Formula & Space group & Case & lab value & Theory & Remark & Result \\
\hline
trigonal TaMo$_2$N$_3$ & P-3m1 & +1.5% (10-10) biaxial strain, out-of-plane dimension fixed & - & PET-OMat-S (machine-learned potential) & - & E$_{strained}$ − E$_{unstrained}$ 11.97 meV atom⁻¹; average in-plane stress (tensile positive) 11.90 GPa \\
γ-P3N5 & Imm2 & -2.4% biaxial strain in the (001) plane & P3N5 (amorphous): static permittivity = 4.4 (film, 298 K, plasma-deposited, independent of frequency) & PBEsol & - & static dielectric constant 10.1 \\
Fe3CuSbP & Pmc21 & - & - & PBE & - & calculated band gap on the k-point mesh, which may exceed the true gap (0 if below 0.1 eV) 0.00 eV \\
Zn2ZrGeO6 & R3 & - & - & rigid-ion Morse (force field) & - & cell volume per atom 10.5 A^3/atom \\
α-cristobalite germanium dioxide & - & +2.4% (001) biaxial strain, out-of-plane dimension fixed & unstrained GeO2 (rutile, P42/mnm): highest zone-centre phonon = 870 cm⁻¹ (single crystal, B2g, Raman) & PBEsol & without LO-TO splitting & ω$_{max}$(Γ) 914 cm⁻¹ \\
orthorhombic VFe$_7$B$_4$ & Cmm2 & - & - & revPBE & - & electronic density of states near the Fermi level (within about 0.4 eV) 0.877 states/eV per atom; electron spin polarization in an energy window around E$_F$ -3.38 %; max. atomic spin moment m$_s$ 1.821 μB \\
monoclinic Mg$_3$Zn$_3$Al$_4$N$_8$ & C2 & -3% [010] uniaxial strain & - & PBEsol & doubtful & harmonic mean of the directional hole effective masses 1.150 m₀ \\
tetragonal hafnium oxide & - & +1.5% shear, axes [100] and [001] & unstrained HfO2 (phase not stated): band gap = 5.8 eV (approximate value) & PBEsol & - & calculated energy band gap 4.58 eV \\
hexagonal aluminum monosulfide & P6$_3$mc & in the GaS lattice & - & LDA & - & harmonic mean of the directional hole effective masses 0.524 m₀ \\
HfMoCN & P3m1 & - & - & PET-OMAD-S (machine-learned potential) & - & Voigt–Reuss–Hill shear modulus 161.2 GPa; Hill-averaged Young's modulus 404.7 GPa; elastic tensor component C$_{11}$ 487.9 GPa; elastic tensor component C$_{12}$ 146.0 GPa; elastic tensor component C$_{13}$ 146.5 GPa; elastic tensor component C$_{33}$ 645.2 GPa \\
B1 indium nitride & - & (001) biaxial strain, ε = -0.75% & unstrained InN (P63mc): volume = 15.39 Å³/atom (diffraction) & GFN1-xTB (tight binding) & - & cell volume per atom 14.2 A^3/atom \\
La2Ag4LiMg & P4/mmm & - & - & r2SCAN & - & formation energy per atom -0.21 eV/atom \\
rhombohedral HgGeAsBi & R3m & - & - & PBE & - & formation energy per atom 0.22 eV/atom \\
AgCu3V4O12 & Immm & - & - & PBE+U & - & lattice constant a 7.332 Å; unit-cell parameter b 7.410 Å; lattice constant c 7.416 Å \\
hexagonal WMoSe$_2$Te$_2$ & P-6m2 & - & - & optB88-vdW & - & lowest q = 0 optical phonon frequency ν$_{opt}$ (minus sign if imaginary) 18.92 cm⁻¹ \\
Cr2MoO9 & Cmmm & - & - & PBE & - & electronic density of states near the Fermi level (within about 0.4 eV) 0.370 states/eV per atom \\
cubic W$_6$PtAg & Pm-3 & - & - & PBE & - & electronic density of states near the Fermi level (within about 0.2 eV) 0.843 states/eV per atom \\
monoclinic TiPtNi$_2$Si$_4$ & Pm & P = 10 GPa & - & LDA & - & maximum distance from Pt to its first-shell neighbors 2.952 Å; volume change -5.773 % \\
trigonal W$_2$SSe$_2$Te & P3m1 & P3m1 chemical order, 5% hetero-pairs & - & HSE06 & doubtful: it includes the strain energy of another functional's geometry & ΔE relative to the P3m1 ordered structure (0% unlike pairs) 1.121 meV atom⁻¹ \\
Cs2PbSnF6 & P4/mmm & - & - & SevenNet-0 (machine-learned potential) & - & elastic tensor component C$_{44}$ 11.22 GPa; Voigt-Reuss-Hill Poisson ratio ν$_{VRH}$ 0.329; longitudinal wave velocity of the polycrystalline aggregate 3.500 km s⁻¹; transverse sound velocity v$_t$ of the polycrystalline aggregate 1.766 km s⁻¹; Debye temperature derived from elastic moduli 207.7 K \\
trigonal antimony triiodide & - & (0001) biaxial strain, ε = -0.5% & unstrained SbI3 (R-3): band gap = 2.2 eV & HSE06@PBE & - & calculated energy band gap 2.59 eV \\
rhombohedral Ga$_5$AlP$_3$Sb$_3$ & R3 & - & - & PBE & - & formation energy per atom -0.21 eV/atom \\
trigonal Mn$_2$NCl & P3m1 & in the Co$_2$NCl lattice & - & PBEsol & - & electronic density of states near the Fermi level (within about 0.2 eV) 0.786 states/eV per atom; average Fermi velocity 1.944 10⁵ m/s; electron spin polarization in an energy window around E$_F$ 60.70 %; max. atomic spin moment m$_s$ 2.881 μB \\
orthorhombic Pd$_2$NiCd & Pmm2 & - & - & SevenNet-0 (machine-learned potential) & - & bulk modulus 140 GPa \\
Li2IrCd & F-43m & - & - & PET-OMAD-S (machine-learned potential) & without LO-TO splitting & ω$_{max}$(Γ) 373 cm⁻¹ \\
Ta5NbC2N4 & Cm & +3% uniaxial strain along [001] & - & PBE & - & cell volume per atom 12.0 A^3/atom \\
indium phosphide & - & - & bulk modulus = 71 GPa (from measured elastic constants) & PBEsol & - & bulk modulus 67 GPa \\
cubic Ni$_3$Pd & Fm-3m & - & Ni0.75Pd0.25 (alloy, Fm-3m): saturation moment per atom = 0.59 μB & PBEsol & - & net magnetic moment μ 0.55 μB per atom \\
monoclinic Ni$_4$SiGe$_3$ & Pm & - & - & r2SCAN & - & cell volume per atom 12.9 A^3/atom \\
tetragonal Al$_2$Cu & I4/mmm & +2% [100] uniaxial strain & unstrained Al2Cu (I4/mcm): volume = 14.96 Å³/atom (diffraction) & EAM (force field) & - & cell volume per atom 13.5 A^3/atom \\
LiNbO3-type nickel titanate & - & (0001) biaxial strain, ε = +2% & - & r2SCAN & - & (0001) out-of-plane strain -1.843 % \\
orthorhombic TiNbO$_4$ & Imm2 & - & - & SevenNet-l3i5 (machine-learned potential) & - & bulk modulus 103 GPa \\